First-principles data

α-GeTe; GW (G0W0@PBE); computed bandgap: 0.45 eV [experimental value: optical gap = 0.5 eV]
rhombohedral BaO3Ti, +1.6% uniaxial strain along [0001], other dimensions held; r2SCANh; computed minimum direct energy gap: 4.051 eV [experimental value: unstrained BaO3Ti (tetragonal, P4mm): smallest direct gap = 3.13 eV (single crystal, 298 K, from k^2 extrapolation, optical absorption edge)]
BrCl3Zn2 (P3m1, trigonal); PBE+D3(BJ); density: 3.961 g/cm³; avg. NN distance rNN: 2.501 Å; a-axis length: 3.606 Å; c: 11.80 Å; average Zn-site bond length (6 nearest neighbors): 2.510 Å
gallium aluminum antimonide GaAl2Sb3 (P3m1, trigonal); GW (G0W0@PBE); computed bandgap: 1.00 eV
manganese nickel bismuth phosphide Mn3Ni3BiP2 (P-6, hexagonal); SevenNet-l3i5 (machine-learned potential) (remark: without LO-TO splitting); ω_max(Γ): 373 cm⁻¹
Co-Ni-Fe compound Co3NiFe4 (Im-3m, cubic), -3% uniaxial strain along [001]; DFT (PBE); computed bandgap: 0.00 eV
zinc tin oxide ZnSnO3 (R32, rhombohedral), -1% biaxial strain in the (0001) plane; MACE-MPA-0 (machine-learned potential); V/N: 11.7 Å³/atom
O8Si2TiZr (I-4, tetragonal); DFT (PBE); computed bandgap: 2.42 eV
BiGaGe2Se5 (P3m1, trigonal); rev-vdW-DF2; density: 6.193 g/cm³; avg. NN distance rNN: 2.690 Å; a-axis length: 3.920 Å; c: 16.50 Å; average Ga-site bond length (6 nearest neighbors): 2.704 Å
Cd4SSe3 (Pmmm, orthorhombic); DFT (PBE); near-Fermi-level density of states (DOS, window half-width ≈ 0.2 eV): 0.143 states/eV per atom
RuZrTiN3 (P3m1); SevenNet-0 (machine-learned potential); C11: -269.9 GPa; C12: 801.6 GPa; C13: 221.1 GPa; C33: 241.8 GPa; C44: -12.36 GPa
Ag-Cu-Sn compound Ag2CuSn (P21/m, monoclinic), -1.2% biaxial strain in the (001) plane; PET-OMat-S (machine-learned potential); energy relative to the unstrained structure: 0.826 meV per atom; avg. in-plane stress (+ = tension): -0.580 GPa
zinc-blende GaN (F-43m, cubic), +3% biaxial strain in the (110) plane, other dimensions held; r2SCAN+D4; computed minimum direct energy gap: 1.663 eV [experimental value: unstrained GaN (zincblende, F-43m): band gap = 3.24 eV (300 K, direct)]
NaCl-type HLi, +1% biaxial strain in the (001) plane; GW (G0W0@PBE); computed bandgap: 4.74 eV
cobalt ruthenium silicide Co2RuSi (Fm-3m, cubic); MACE-MPA-0 (machine-learned potential) (remark: doubtful: the cell is unstable against strain in DFT); C11: 160.6 GPa; C12: 280.3 GPa; C44: -60.62 GPa
As4In5P (R3m, rhombohedral); PBE+D4; V/N: 28.2 Å³/atom
Fe-Co-Pd compound Fe2CoPd (P4/mmm, tetragonal); RPBE; near-Fermi-level density of states (DOS, window half-width ≈ 0.2 eV): 0.618 states/eV per atom; mean carrier speed at the Fermi energy: 3.725 10⁵ m/s; spin polarization near the Fermi level: -56.30 %; largest on-site spin moment: 3.006 μ_B
SrCaTi2O6 (I-42m); r2SCAN meta-GGA (remark: without LO-TO splitting); ω_max(Γ): 830 cm⁻¹
Li2GeO3 (Cmc21); rigid-ion Morse (force field) (remark: without LO-TO splitting); ω_max(Γ): 912 cm⁻¹
AlAsGa3Sb3 (R3m, rhombohedral), +3% biaxial strain in the (0001) plane; PET-MAD-S 1.6+D3(BJ) (machine-learned potential); V/N: 28.2 Å³/atom
Ge3MoSi3W2 (Cm, monoclinic), +0.75% biaxial strain in the (001) plane; SevenNet-l3i5 (machine-learned potential); V/N: 14.7 Å³/atom
BrCl2K3 (I4/mmm, tetragonal); PET-OMAD-S (machine-learned potential); ΔHf: -1.93 eV per atom
scandium indium nitride Sc3In2N5 (I4/mmm, tetragonal); PET-MAD-S 1.6 (machine-learned potential); C44: 143.1 GPa; Voigt-Reuss-Hill Poisson ratio ν_VRH: 0.225; speed of sound (longitudinal, polycrystalline): 7.748 km/s; polycrystalline transverse sound velocity: 4.615 km/s; Debye temperature ΘD from the average sound velocity: 668.0 K
In2AsSb (P3m1); DFT (PBEsol); ΔHf: -0.11 eV per atom
scandium bismuth aluminum oxide ScBi2AlO6 (R3, rhombohedral), +2% biaxial strain in the (0001) plane; SCAN; me*: 0.54 m0
ilmenite MgO3Sn, at 2.5 GPa; DFT (PBE); me*: 0.27 m0
BClN2Sr2 (R-3m, rhombohedral); DFT (PBEsol); V/N: 20.2 Å³/atom [experimental value: BClN2Sr2 (Pnma): volume = 19.87 Å³/atom (diffraction)]
vanadium tin selenide VSnSe4, isolated sheet, +0.75% biaxial strain in its plane; PET-OMat-S (machine-learned potential); energy relative to the unstrained structure: 0.944 meV per atom; average in-plane stress (tensile positive): 0.497 N/m
lithium vanadium selenide Li2VSe2 (I222, orthorhombic); DFT (PBEsol); magnetization M: 0.48 μB/atom
CsAuAgCl3 (Ama2), +3.6% biaxial strain in the (001) plane, other dimensions held; BLYP; me*: 0.88 m0
vanadium selenide VSe2, isolated sheet, on the lattice of NbSe2; DFT (PBE); work function Φ: 5.17 eV
Cs6OBr4 (R-3c), -0.75% biaxial strain in the (10-10) plane; PET-OMAD-S (machine-learned potential); V/N: 40.9 Å³/atom